First-principles data

Au2 Zn4 Zr3 in C2/m; r2SCAN; shear modulus G 52.3 GPa; Young's modulus 137 GPa; Poisson coefficient 0.31; crystal density 9.86 g/cm3; bulk modulus (K) 118 GPa; universal anisotropy factor A_U 0.73
RbO2 in Immm; HSE06; computed smallest valence-to-conduction band separation at the same k-point 2.44 eV
Co1 Mg1 Ru1 Sn1 in F-43m; r2SCAN; interband contribution to ε_2 at 0.5 eV 18; interband contribution to ε_2 at 0.75 eV 27; interband contribution to ε_2 at 1 eV 28; interband contribution to ε_2 at 1.25 eV 35; interband contribution to ε_2 at 1.5 eV 30; interband contribution to ε_2 at 2 eV 17
In1 Ni8 Sn2 in Immm; r2SCAN; total m_s (with SOC) 0.46 μB per formula unit
Al1 Cu8 Ga2 in C2/m; r2SCAN; elastic stiffness constant C44 92.1 GPa; elastic stiffness constant C55 30.5 GPa; elastic stiffness constant C66 86.3 GPa; elastic stiffness constant C15 -17.7 GPa; elastic stiffness constant C25 -2.1 GPa; elastic stiffness constant C35 19.1 GPa
dimanganese diphosphate in P2_1/c; r²SCAN+U shifted to the HSE06 gap; static refractive index n(0) 1.69; clamped-ion dielectric permittivity ε(∞) 2.86; optical constant n at 589 nm 1.71; Δn (long-wavelength limit) 0.019; double refraction for 589 nm light 0.020; Abbe number V_d 67; vs lab value: Mn2P2O7 (C2/m): refractive index 1.695 (at 589 nm)
Pd3 Sn1 Sr2 in R-3m; r2SCAN; CIE L* 80; color coordinate a* 0.00; CIELAB b* 11; CIE 1976 a,b chroma 11
ZnSe in P42/mnm; r2SCAN; shear modulus G 10.8 GPa; Young's modulus 30.5 GPa; Poisson coefficient 0.41; crystal density 5.01 g/cm3; bulk modulus (K) 56.5 GPa; universal anisotropy factor A_U 32; vs lab value: ZnSe (F-43m): shear modulus 29.1 GPa, Young's modulus 70.3 GPa (polycrystal, CVD), density 5.27 g/cm³ (300 K); ZnSe (sphalerite, F-43m): Poisson's ratio 0.28 (CVD material); ZnSe (zincblende, F-43m): bulk modulus 62 GPa (ultrasonic)
C1 Hf2 Zn1 in R3m; r2SCAN; per-atom electron population of the occupied Hf(5d) states 3.0; barycentre of the filled part of the Hf 5d band referenced to the Fermi energy -2.48 eV; per-atom electron population of the occupied Zn(3d) states 9.9; barycentre of the filled part of the Zn 3d band referenced to the Fermi energy -6.88 eV; per-atom electron population of the occupied C(2p) states 3.3; barycentre of the filled part of the C 2p band referenced to the Fermi energy -3.45 eV
P4 S12 V3 in C2; r²SCAN+rVV10; maximum ρλ over the transport axes 415 ×10⁻¹⁶ Ω m²; transport spin polarization P_t 56 %
CsRb2CeF6 in P21/c; HSE06; computed band gap 3.58 eV
Pa1 S6 Sn2 Tl2 in C2/m; r²SCAN+rVV10; interband contribution to ε_2 at 0.5 eV 4.1; interband contribution to ε_2 at 0.75 eV 0.42; interband contribution to ε_2 at 1 eV 0.19; interband contribution to ε_2 at 1.25 eV 0.98; interband contribution to ε_2 at 1.5 eV 2.1; interband contribution to ε_2 at 2 eV 4.6
As1 Hg1 Na1 O4 in Cmcm; r2SCAN; hole effective mass along [010] 1.2 m_e; m*_h,∥c 1.3 m_e; hole effective mass along a 5.0 m_e
Ba1 Cr2 P2 in I4/mmm; r2SCAN; reflectivity at 450 nm 31 %; reflectivity at 550 nm 34 %; reflectivity at 633 nm 31 %; reflectivity at 650 nm 31 %
Cl6 Mg1 Mn1 Tl1 in P-3; HSE06; size of the largest magnetic moment inside any manganese atomic sphere 4.41 Bohr magnetons
Bi1 Sb1 Sn1 in P3m1; r²SCAN+rVV10; absorption cross section per particle volume (C_abs/V) for a small sphere immersed in water, 400 to 700 nm 3.3 μm²/μm³; absorption cross section per particle volume (C_abs/V) for a small sphere immersed in water, 700 to 1350 nm 0.72 μm²/μm³